Calculated properties

HfZr2Rh2NiAl3 in Cm was studied in r2SCAN, where its lattice constant a equals 7.064 Å, its lattice constant b equals 12.17 Å and its lattice constant c equals 3.474 Å.

scheelite zirconium germanate was studied in HSE06, where its lattice constant a equals 4.862 Å, its lattice constant c equals 10.55 Å, its density equals 6.067 g/cm³, its mean distance to the nearest neighbour equals 1.830 Å and its mean distance from Zr to its 8 nearest neighbours equals 2.203 Å. Experiment gives it a = 4.866, c = 10.55 Å (X-ray diffraction).

Within PBEsol, Heusler TiCo2Sn in Fm-3m, No. 225 is found to have a lattice constant a of 6.004 Å. When it is measured, a = 6.07 Å (L2_1).

GdCoC in P42/mmc, No. 131 was studied in PBEsol, where its lattice constant a equals 3.585 Å and its lattice constant c equals 6.972 Å.

Within r2SCAN+D3(BJ), Sb substituting for Se (site 7 of 7) in Sn3GeSSe7 in P3m1 (1 in 28) is found to have a lattice constant a of 3.761 Å, a lattice constant c of 24.44 Å, a mean distance from the doped site to its 3 nearest neighbours of 2.757 Å and a change in volume per atom of -0.285 %.

Within r2SCAN, ZrPdGe in Pnma, No. 62 is found to have a lattice constant a of 6.713 Å, a lattice constant b of 3.960 Å and a lattice constant c of 7.735 Å. As measured, it has a = 6.677, b = 3.954, c = 7.702 Å (quoted from experiment, on the paper's own axes).

Within r2SCAN, a zirconium-for-scandium substitution (Zr_Sc) (site 1 of 4) in Y3Sc4N7 in I4mm, No. 107 (25% Zr) is found to have a lattice constant a of 3.323 Å, a lattice constant c of 32.76 Å, a mean distance from the doped site to its 6 nearest neighbours of 2.321 Å and a change in volume per atom of 0.188 %.

Within r2SCAN, Sr2HgPd4Sb3 in P-4m2, No. 115 is found to have a lattice constant a of 4.691 Å, a lattice constant c of 10.60 Å, a density of 8.307 g/cm³, a mean distance to the nearest neighbour of 2.824 Å and a mean distance from Hg to its 4 nearest neighbours of 2.715 Å.

A tin-for-hafnium substitution (Sn_Hf) in HfZrNbN3 in P-6m2, No. 187 (1 in 8) was studied in r2SCAN, where its lattice constant a equals 3.102 Å, its lattice constant c equals 16.60 Å, its mean distance from the doped site to its 6 nearest neighbours equals 2.389 Å and its change in volume per atom equals 1.014 %.

Within r2SCAN, a zinc-for-indium substitution (Zn_In) in Ag3In in C2/m, No. 12 (1 in 8) is found to have a lattice constant a of 5.888 Å, a lattice constant b of 5.887 Å, a lattice constant c of 8.859 Å, a mean distance from the doped site to its 12 nearest neighbours of 2.897 Å and a change in volume per atom of -1.140 %.

Within r2SCAN, Bi substituting for Hf (4-fold site) in Hf3Ge2 in P4/mbm (1 in 18) is found to have a lattice constant a of 7.169 Å, a lattice constant c of 3.687 Å, a mean distance from the doped site to its 4 nearest neighbours of 2.931 Å and a change in volume per atom of 1.071 %.

Within r2SCAN, Nb3CN2 in R32 is found to have a lattice constant a of 5.220 Å and a lattice constant c of 16.49 Å.

A palladium-for-antimony substitution (Pd_Sb) in enargite-type Cu3SbS4 (1 in 4) was studied in r2SCAN, where its lattice constant a equals 7.512 Å, its lattice constant b equals 6.489 Å, its lattice constant c equals 6.231 Å, its mean distance from the doped site to its 4 nearest neighbours equals 2.332 Å and its change in volume per atom equals -1.894 %.

Within r2SCAN+D3(BJ), Sb4Te2Se in C2/m is found to have a lattice constant a of 7.332 Å, a lattice constant b of 4.233 Å and a lattice constant c of 27.99 Å.

Within HSE06, In substituting for Al (6-fold site) in Bi2Al4O9 in Pbam (1 in 8) is found to have a lattice constant a of 7.828 Å, a lattice constant b of 8.229 Å, a lattice constant c of 5.835 Å, a mean distance from the doped site to its 6 nearest neighbours of 2.121 Å and a change in volume per atom of 4.970 %.

A phosphorus-for-tellurium substitution (P_Te) (next to 2 Cu and 2 Zr) in Cu2ZrTe3 in C2/m, No. 12 (1 in 12) was studied in r2SCAN, where its lattice constant a equals 20.42 Å, its lattice constant b equals 4.050 Å, its lattice constant c equals 7.311 Å, its mean distance from the doped site to its 4 nearest neighbours equals 2.415 Å and its change in volume per atom equals -2.185 %.